Computed values

compound, symmetry, case, theory, remark, result, experiment
monoclinic InAl2GaAs3Sb, No. 8, -, r2SCAN, -, density 4.721 g/cm³; mean distance to the nearest neighbour 2.500 Å; lattice constant a 13.87 Å; lattice constant b 4.170 Å; lattice constant c 7.223 Å; β of the conventional cell 99.96 °, -
TiGa3, Pm-3m, "neutral Ti vacancy, 32-atom cell, Ga-rich", rVV10, doubtful: it includes the strain energy of another functional's geometry, formation energy -0.62 eV, -
cubic WReO6, No. 225, "substitutional tantalum on the tungsten site, 1 in 4", PET-MAD-S 1.6 (machine-learned potential), -, substitution energy -1.83 eV, -
trigonal Te, P3121, "(0001) surface, 11.9 Å film", r2SCAN, doubtful, work function 5.68 eV, "Te (A8, P3121): work function 4.76 eV (photoelectric)"
trigonal TaNb2CN2, No. 156, "neutral tantalum vacancy defect, 24-atom cell", r2SCAN, -, mean outward shift of the defect site's first shell of neighbours 0.114 Å; largest shift of a host atom 0.135 Å, -
face-centered cubic Pd(111) slab, -, 9.0 Å film, PBEsol, -, mean distance to the nearest neighbour 2.733 Å; distance between the film's outermost nuclei 6.710 Å; shortest distance between two atoms 2.728 Å, -
trigonal PtSSe, No. 156, -, r2SCAN+rVV10, doubtful, density of states within about 0.4 eV of the Fermi level 0.147 states/eV per atom, -
calcite CaCO3, R-3c, -, r2SCAN+rVV10, -, volume 12.2 Å³/atom, volume 12.27 Å³/atom (diffraction)
Ca2AgZn, Amm2, "(010) surface, 6.1 Å film", PBEsol, -, mean distance to the nearest neighbour 2.858 Å; distance between the film's outermost nuclei 4.130 Å; shortest distance between two atoms 2.614 Å, -
GaAl3O6, R3, "neutral Li interstitial, 40-atom cell", PBEsol, -, largest shift of a host atom 0.293 Å, -
tetragonal BaSrRuSnO6, No. 82, -, LDA, -, formation energy -2.29 eV/atom, -
orthorhombic Ta2NbGe6(001) slab, No. 21, 13.6 Å film, PBE, -, density of states within about 0.2 eV of the Fermi level 0.640 states/eV per atom, -
Hf4Ni7Ge6, Im-3m, -, LDA (VWN), -, density of states within about 0.4 eV of the Fermi level 0.738 states/eV per atom, -
K2TaNbO6, P4/mmm, "neutral O vacancy (next to 2 Nb), 30-atom cell, from the pure elements", PBE, doubtful: it includes the strain energy of another functional's geometry, formation energy 5.21 eV, -
tetragonal PbSi4Ge5, No. 119, "substitutional arsenic on the germanium site (site 1 of 3), 1 in 25", GFN1-xTB (tight binding), -, density of states within about 0.4 eV of the Fermi level 0.123 states/eV per atom, -
trigonal Se, No. 152, "iodine substitutional, 1 in 27", PBEsol, -, lattice constant a 4.035 Å; lattice constant c 5.226 Å; mean distance from the doped site to its 2 nearest neighbours 2.821 Å; change in volume per atom 1.726 %, -
rhombohedral Sb, R-3m, "neutral Sb vacancy, 32-atom cell, from the pure elements", PET-OMAD-S (machine-learned potential), -, formation energy 1.27 eV, "Sb (rhombohedral, R-3m): vacancy formation energy 1.4 eV"
trigonal ZrTi2N3, No. 164, "neutral titanium vacancy defect, 24-atom cell, from the pure elements", r2SCAN, -, formation energy 3.52 eV, -
orthorhombic Sn2SiGeO8, No. 71, -, LDA, -, calculated band gap 1.70 eV, -
monoclinic HfSSe, No. 12, -, r2SCAN+D3(BJ), -, formation energy -1.73 eV/atom, -
monoclinic Al4PAs2Sb, No. 8, -, PBEsol, -, formation energy -0.36 eV/atom, -
cubic CoZrF6, No. 225, "substitutional scandium on the zirconium site, 1 in 4", r2SCAN, -, spin polarisation near the Fermi level -100 %; net spin moment of the cell 13 μB; largest spin moment on one atom 2.812 μB, -
Mg2Mo3O8, P63mc, "P substituting for O (next to 1 Mg and 3 Mo), 1 in 16", PBE, doubtful: the cell's symmetry or starting geometry may have kept it from a lower structure, density of states within about 0.4 eV of the Fermi level 0.261 states/eV per atom, -
Ge5SiN8, F-43m, -, HSE06+D3(BJ), -, calculated widest gap near the Fermi level 3.256 eV; calculated gap between filled and empty levels 3.256 eV, -